DFT results

We ran DFT-PBEsol on Ga<sub>3</sub>As<sub>2</sub>Sb (Imm2) (-2% biaxial strain in the (100) plane) and found that its mean atomic volume is 24.1 A^3/atom.
When HfZrTi2N4 (Cm) (+1.5% uniaxial strain along [010]) is calculated with DFT-PBEsol, the mean atomic volume is 10.6 A^3/atom.
Experimentally, unstrained SiC (R3m) has a volume of 10.33 Å³/atom (diffraction). We ran DFT-PBE on 4H-SiC (P63mc) (-1.6% biaxial strain in the (0001) plane) and found that its mean atomic volume is 10.2 A^3/atom.
We ran DFT-PBEsol on Mo<sub>2</sub>Zr<sub>3</sub>N<sub>5</sub> (R-3m) and found that its mean atomic volume is 11.0 A^3/atom.
We ran PET-OMAD-S (machine-learned potential) on AlGa<sub>3</sub>N<sub>3</sub>P (P3m1) and found that its mean atomic volume is 13.0 A^3/atom.
We ran CHGNet 0.3.0 (machine-learned potential) on ordered Ge<sub>0.5</sub>Si<sub>0.5</sub>O<sub>2</sub> (P-42<sub>1</sub>m) (+1% biaxial strain in the (001) plane) and found that its mean atomic volume is 9.0 A^3/atom.
We ran MACE-MPA-0 (machine-learned potential) on Al<sub>5</sub>Pt (P4/mmm) and found that its mean atomic volume is 16.0 A^3/atom.
When MgSb<sub>2</sub>O<sub>5</sub> (Cmcm) is calculated with DFT-PBEsol, the mean atomic volume is 14.0 A^3/atom.
We ran DFT-PBE on wurtzite BeSe (P63mc) (-3% biaxial strain in the (0001) plane) and found that its mean atomic volume is 16.4 A^3/atom.
When MnMg<sub>4</sub>O<sub>5</sub> (P3m1) is calculated with PBE+U, the mean atomic volume is 12.6 A^3/atom.
When C14 HfFe2 (P63/mmc) (+2.25% uniaxial strain along [0001]) is calculated with DFT-PBE, the mean atomic volume is 14.3 A^3/atom.
When MoTe<sub>4</sub>Br (P-1) is calculated with MACE-MPA-0+D3(BJ) (machine-learned potential) (remark: doubtful: it relaxed to a cell whose proportions differ from the given one's by over 8%), the mean atomic volume is 28.7 A^3/atom.
In experiments on unstrained FeAl (Pm-3m), the volume is 12.32 Å³/atom (diffraction). When B2 iron monoaluminide (-2% biaxial strain in the (001) plane) is calculated with MEAM (force field), the mean atomic volume is 12.4 A^3/atom.
Experimentally, unstrained Sr2NCl (R-3m) has a volume of 22.81 Å³/atom (diffraction). We ran LAK on Sr2NCl (R-3m) (-3% biaxial strain in the (0001) plane) and found that its mean atomic volume is 22.5 A^3/atom.
We ran DFT (LDA) on SnCdS2 (P4mm) (at 0.5 GPa) and found that its mean atomic volume is 22.1 A^3/atom.
When TiSe2 (P-3m1) is measured, the volume is 21.60 Å³/atom (diffraction). We ran DFT (LDA) on 1T-titanium diselenide (P-3m1) and found that its mean atomic volume is 19.8 A^3/atom.